DFT results

Cu5 In1 [P-62m] / linear response in r2SCAN / EPC constant λ 0.25
Ca1 Hf1 Pt2 [P4/mmm] / linear response in r2SCAN / EPC constant λ 0.36
C3 Nb2 Ti1 [C2/m] / linear response in r2SCAN / EPC constant λ 0.674
Au4 Hf1 Li1 [C2/m] / linear response in r2SCAN / EPC constant λ 0.32
In1 S4 Sc2 [Fd-3m] / linear response in r2SCAN / EPC constant λ 0.85
Bi1 O1 Sc2 [P4/nmm] / linear response in r2SCAN / EPC constant λ 0.38
As1 S3 Sc4 [R-3m], spin-orbit: if heavy / linear response in r2SCAN / EPC constant λ 0.56
Nb2InC MAX phase / linear response in PBEsol / EPC constant λ 0.32
Nb8Tc [I4/mmm] / linear response in r2SCAN / EPC constant λ 1.21
Cu1 Ge2 La1 Ni1 [P4/nmm] / linear response in r2SCAN / EPC constant λ 0.32
Ge3 Nb3 Sc2 [Amm2] / linear response in r2SCAN / EPC constant λ 0.37
In3 Mg2 Y1 [P4/mmm], spin-orbit: if heavy / linear response in r2SCAN / EPC constant λ 0.39
pyrite CuS2 / linear response in r2SCAN / EPC constant λ 0.51 [experimental value: electron–phonon coupling constant = 0.47 (by McMillan's formula, from Tc and the Debye temperature)]
rock-salt HfN [Fm-3m] / linear response in PBEsol / EPC constant λ 0.71
Ca2 Cu2 Pd1 [Immm] / linear response in r2SCAN / EPC constant λ 0.25
Ti3AlC2 MAX phase / linear response in r2SCAN / EPC constant λ 0.20